At the GLLB-SC level, TiSiC2 (R3m, no. 160) (+0.8% [11-20] uniaxial strain) (remark: doubtful: the k-points may have missed a band edge, or a crossing of bands) shows a mean electron effective mass of 1.13 m_e.
At the GGA-PBEsol level, Na2GeO3 (Cmc2_1, no. 36) ((001) in-plane biaxial strain of +1.5%) shows a hole mass (harmonic mean over directions) of 3.279 m_e, an energy relative to the unstrained cell of 2.192 meV/atom and a mean in-plane stress, positive in tension of 1.694 GPa.
At the r²SCAN level, L10 NiPt (P4/mmm) (no spin) shows a density of states within about 0.4 eV of the Fermi level of 1.600 states/eV per atom.
At the HSE06@PBE level, NaCO2 (P2_1/c, no. 14) (-1% [010] uniaxial strain) shows a calculated smallest direct gap of 5.307 eV.
At the GGA-PBE level, TaFeSb (F-43m, no. 216) (cell parameters taken from VFeSb) shows a mean distance to the nearest neighbour of 2.509 Å and a mean distance from the Ta site to its 4 nearest neighbours of 2.509 Å.
At the GGA-PBEsol level, wurtzite CdSe (P6_3mc, no. 186) ((11-20) in-plane biaxial strain of +0.8%) shows a volume of 28.5 Å³/atom. When unstrained CdSe (P63mc) is measured, the volume is 28.05 Å³/atom (diffraction).
According to DFT-LDA, WMo3N2 (C2/m, no. 12) ((010) plane strained biaxially by +2%, remaining dimensions unchanged) has a calculated band gap of 0.00 eV.
At the PET-OMat-S (machine-learned potential) level, Co4Pd3Ni (Amm2) (-1% biaxial strain in the (001) plane) shows a volume of 12.6 Å³/atom.
According to r²SCAN, SiGe (P2_1, no. 4) has a calculated smallest direct gap of 1.199 eV.
According to GFN1-xTB (tight binding), RhCo3Si4 (R3, no. 146) ((0001) in-plane biaxial strain of +1.6%) has a volume of 12.4 Å³/atom.
At the GGA-PBEsol level, B3AlIn2N6 (P31m, no. 157) shows a mean electronic relative permittivity of 6.428 and a long-wavelength refractive index (mean over directions) of 2.535.
According to WC, B2 MnAu has a density of states within about 0.4 eV of the Fermi level of 0.591 states/eV per atom and a largest spin moment on one atom of 3.919 μB. As measured, MnAu (phase not stated) has an ordered moment of 4.6 μB (for Mn, neutron diffraction).